C20H8N2S4 [#4], pressurized to 6 GPa by PET-OMAD-S+D3(BJ) (machine-learned potential) -> cell volume per atom 9 Å³ per atom; vs measured: C20H8N2S4 (P21) at ambient pressure: volume = 12.16 Å³/atom (298 K, diffraction)
Sc3Ga2N5 [#119], (001) biaxial strain, ε_∥ = -3.6%, ε_⊥ = 0 by DFT (PBEsol) -> calculated band gap 1.8 eV
V8Cr [I4/mmm] by MACE-MPA-0 (machine-learned potential) -> bulk elastic modulus 204 GPa
Ag2UF8 [I4/mmm] by DFT (r2SCAN) -> ΔH_f -2.6 eV atom⁻¹
In2SeS [#10] by DFT (r2SCAN) (remark: doubtful: it relaxed to a cell whose proportions differ from the given one's by over 8%) -> calculated band gap 1.5 eV
W2AuSe4 [#227] by hybrid DFT (HSE06) -> calculated band gap 0.0 eV
CaPb2S3 [#164] by r2SCAN+SOC -> cell volume per atom 26 Å³ per atom
simple cubic elemental bismuth [#221] by DFT (PBEsol) -> cell volume per atom 33 Å³ per atom; vs measured: Bi (R-3m): volume = 35.39 Å³/atom (diffraction)
SrCoAlO6 [#163], lattice parameters set to SrCoGaO6 values by hybrid DFT (HSE06) -> largest atomic spin magnetic moment 0.548 Bohr magnetons
HfAu4Hg [C2/m] by DFT (r2SCAN) (remark: doubtful: it relaxed to a cell whose proportions differ from the given one's by over 8%) -> min. optical phonon freq. at Γ (imag. as negative) 57.32 cm-1
RbCuCoTe2 [#119] by DFT (r2SCAN) -> cell volume per atom 28 Å³ per atom
Cs3Cl2Br [#187], uniaxial [0001] strain of -0.8% by rSCAN -> electron band mass 0.41 m₀
PbHg2S2Se [Cmc21] by DFT (LDA) -> calculated direct band gap 1.596 eV
FePdS2 [#187], uniaxial [0001] strain of -1% by hybrid DFT (HSE06) -> total magnetic moment per atom 0.7 μ_B/atom
TaGeW2Si2 [#38] by DFT (r2SCAN) -> longest center-to-vertex distance in the Ge coordination polyhedron 3.351 angstrom
Sc2SbSe [#166] by BLYP -> average DOS within approximately ±0.2 eV of the Fermi level 0.508 states/eV per atom, avg. Fermi velocity v_F 4.605 10⁵ m/s
Pb5CdSe6 [#12] by PET-OMat-S (machine-learned potential) -> ΔH_f -0.5 eV atom⁻¹
FeIr3 [#221] by PET-OMat-S (machine-learned potential) -> cell volume per atom 14 Å³ per atom
ZnIn4P4Se [#160], biaxial ε_∥ = +0.8%, (0001) plane by hybrid DFT (HSE06) -> cell volume per atom 26 Å³ per atom
Ti2CoCu [#123], lattice parameters set to Ti2CoAu values by optB88-vdW -> average DOS within approximately ±0.2 eV of the Fermi level 1.369 states/eV per atom, avg. Fermi velocity v_F 2.162 10⁵ m/s, spin polarization near the Fermi level 22.35 %, largest atomic spin magnetic moment 0.604 Bohr magnetons
MoCr2Ge [Ama2] by revTPSS -> average DOS within approximately ±0.2 eV of the Fermi level 0.704 states/eV per atom
HfCo3B2 [#191] by PBEsol+DMFT -> largest long-lived d-shell local moment in the paramagnetic state 0.098 Bohr magnetons, largest equal-time local magnetic moment of any d shell 1.415 Bohr magnetons, quasiparticle mass renormalization 1.253
MnPt2Sb [Fm-3m] by PET-OMat-S (machine-learned potential) -> ΔH_f -0.2 eV atom⁻¹
YCrFeCoC [#47], biaxial ε_∥ = -3%, (001) plane by hybrid DFT (HSE06) -> total magnetic moment per atom 1.0 μ_B/atom